At the r2SCAN with HSE06 band edges level, tin-site antimony in stannite silver zinc tin sulfide shows an emission FWHM at room temperature for hole capture in charge state 0 of 0.34 eV.
According to r2SCAN+rVV10, the (60-1) surface of SrBi2O4 (C2/m) (ending in Bi over O (out of 4 O), half a plane of O, Bi, Sr, Bi, half a plane of O, 3 O (out of 4 O), Bi and Sr) has a mean in-plane tensile surface stress of 0.2 N/m.
According to r2SCAN with HSE06 band edges, Mg on Sm's site in RbSmMo2O8 (Pbcn) has a zero-phonon transition energy for electron capture by the q = 0 defect of 3.49 eV, a structural relaxation energy after a defect of charge 0 captures an electron of 1.48 eV, a mean energy of the phonons coupled to electron capture by a center of charge 0 of 61 meV, a classical barrier for electron capture by multiphonon emission at a center of charge 0 of 0.68 eV, a vertical emission energy for radiative electron capture by the 0 state of 2.01 eV and a full width at half maximum of the emission band at room temperature for electron capture at charge 0 of 0.78 eV.
According to r2SCAN meta-GGA, aluminum-site magnesium complexed with aluminum-site silicon in θ-alumina has a ΔE relative to the closest pair (lowest found, q = 0, d = 4.31 Å) of 0.22 eV.
According to r2SCAN with HSE06 band edges, Li on Mg's site in MgSeO4 (Cmcm) (remark: further charges may be stable) has a number of unpaired electrons in the 0 charge state of 1 and a number of unpaired electrons in the -1 charge state of 0.00.
According to r2SCAN meta-GGA, Sn in dilute solid solution in NaCl-type scandium monosulfide (remark: it replaces S; with a chemical potential of -4.1 eV for the replaced atom) has a ΔH_sol (elemental solute reference) of -0.43 eV.
At the r2SCAN+rVV10 with HSE06 band edges level, selenium-site nitrogen in Ag2CdSiTe2Se2 (C2) shows an acceptor level (0/-1) above E_v of 0.13 eV and an acceptor level (0/-1) below E_c of 1.20 eV.
At the HSE06 hybrid DFT level, C on O's site next to Zr on Si's site in α-quartz SiO2 (P3221) (remark: C_O–Zr_Si(+2) may not be converged) shows a binding energy E_b (C_O⁺² + Zr_Si⁰ → (C_O–Zr_Si)⁺², positive = bound) of 1.20 eV.
At the HSE06 hybrid DFT level, aluminum-site silicon complexed with a hydrogen interstitial in rhombohedral lanthanum aluminate (remark: Si_Al–H_i(+2) is lower with its parts further apart) shows a magnetic moment (q = +2) of 0 μB.
At the r2SCAN+rVV10 level, NaSn2As2 (R-3m) shows a cell volume per atom of 25.4 A^3/atom. Experiment gives it a volume of 25.55 Å³/atom (diffraction).
At the r2SCAN with HSE06 band edges level, sulfur-site fluorine in AgTaS3 (Cmcm) (on the 4c site with fractional coordinates (0, 0.9, 0.25)) shows a donor level (+1/0) above E_v of 0.36 eV and a donor level (+1/0) below E_c of 0.03 eV.
According to HSE06 hybrid DFT, the (001) surface of BaP4Te2 (Pnma) (ending in Te over P, P, BaTe and 2 P, from the bulk band edges) has an electron affinity χ of 3.59 eV.
According to r2SCAN+U, KNa2FeO3(110) surface (Pnma) (outermost layer KFeO, subsurface Na4O4) has a magnetic moment within the atomic spheres of the uppermost Fe atoms of 3.52 μB.
At the r2SCAN+U level, distorted infinite-layer CaFeO2(110) surface (outermost layer half a layer of Fe, subsurface O) shows a shift of the outer Fe atoms toward the vacuum, relative to the slab midplane of -0.23 Å.
According to r2SCAN+rVV10, TiSeS (P63mc) has an E_exf of 19.0 meV Å⁻², an energy of exfoliation of 66 meV per atom, an E_exf (lower-energy stacking) of 20.0 meV Å⁻², a density of states D(E_F) of the free-standing layer of 0.13 per eV per atom and a band overlap energy of an isolated layer of 0.06 eV.
According to DD-RSH-CAM, the arsenic self-interstitial in hafnium pyroarsenate (P21/c) (remark: further charges may be stable) has a triple donor level (+3/+2) above E_v of 4.09 eV, a triple donor level (+3/+2) below E_c of 4.78 eV, a double donor level (+2/+1) above E_v of 5.10 eV, a double donor level (+2/+1) below E_c of 3.78 eV, a donor level (+1/0) above E_v of 5.53 eV and a donor level (+1/0) below E_c of 3.35 eV.
At the PBE0 level, hafnium-site lutetium complexed with hafnium-site magnesium in monoclinic hafnium oxide (P21/c) (remark: the host may rearrange around Lu_Hf–Mg_Hf(+2); the host may rearrange around Mg_Hf(+1)) shows a binding energy E_b (Lu_Hf⁺¹ + Mg_Hf⁺¹ → (Lu_Hf–Mg_Hf)⁺², positive = bound) of 0.56 eV.
At the r2SCAN meta-GGA level, a neutral oxygen monovacancy in Ru3IrO8 (Immm) (8n site at (0.25, 0.19, 0), O-rich conditions) shows a ΔE_f of 3.92 eV.
According to HSE06 hybrid DFT, SrZrSi2O7(010) surface (P21/c) (outermost layer SrZr, subsurface O, from the bulk band edges) has an electron affinity χ of -0.50 eV.
At the r2SCAN+rVV10 level, Cd2TeSe(10-12) surface (P3m1) (outermost layer half a layer of Cd, subsurface Te and, on the other side, outermost layer half a layer of Cd, subsurface Se) shows an average surface energy of the two slab faces of 0.51 J/m2, an occupied surface-state energy referenced to the valence band top of 0.24 eV and an azimuthally averaged mean surface stress (tensile > 0) of 0.1 N/m.
According to r2SCAN meta-GGA, La2Ni2GeSi(10-12) surface (P-6m2) (outermost layer NiGe, subsurface 2 La and, on the other side, outermost layer NiSi, subsurface 2 La) has an average surface energy of the two slab faces of 1.08 J/m2 and an azimuthally averaged mean surface stress (tensile > 0) of 0.7 N/m.
According to r2SCAN meta-GGA, Cu2CdO4 (I41/a) has an E_f of -0.87 eV atom⁻¹.
According to HSE06 hybrid DFT, a nitrogen-on-zinc antisite in Zn2GaPN4 (I-4) (site at 0 0 0, multiplicity 2, Wyckoff letter a) (remark: further charges may be stable) has a double donor level (+2/+1) above E_v of 0.05 eV, a double donor level (+2/+1) below E_c of 3.83 eV, a donor level (+1/0) above E_v of 1.32 eV, a donor level (+1/0) below E_c of 2.56 eV, an acceptor level (0/-1) above E_v of 2.53 eV and an acceptor level (0/-1) below E_c of 1.35 eV.
At the r2SCAN+U level, a chemically disordered alloy of YCr0.25P0.75O4 (I41/amd) shows a cell volume per atom of 12.3 A^3/atom.